B33 NiTi [Cmcm]; MACE-MPA-0 (machine-learned potential); cell volume per atom 13.8 Å^3/atom; vs measured: NiTi (P21/m): volume = 13.69 Å³/atom (diffraction)
CaMg2PdPt [Cmcm]; PET-OMat-S (machine-learned potential); cell volume per atom 21.1 Å^3/atom
IrSn2 [Fm-3m]; HSE06; enthalpy of formation -0.37 eV/atom
ordered In0.5Al0.5As0.25P0.75 [P-4m2]; PET-OMAD-S (machine-learned potential); enthalpy of formation -0.34 eV/atom
NbSn3S8 [P-3m1], under 0.5 GPa; HSE06+D3(BJ); calculated bandgap 0.00 eV
Cd2SiO4 [C2/m]; PBEsol (remark: doubtful); ⟨ε∞⟩ 5.303; directionally averaged long-wavelength refractive index 2.303
BaMgAg2In [I-4m2]; r2SCAN; average DOS within approximately ±0.2 eV of the Fermi level 0.568 states/eV per atom; Drude ħω_p (rms average over x, y and z) 4.787 eV; bare in-plane plasma frequency ωp,ab 5.271 eV; free-carrier plasma energy in the c direction 3.629 eV; directionally averaged resistivity–mean free path product 15.76 10⁻¹⁶ Ω m²; basal-plane ρλ 13.11 10⁻¹⁶ Ω m²
Mg2HgSTe2 [Imm2]; HSE06; cell volume per atom 30.5 Å^3/atom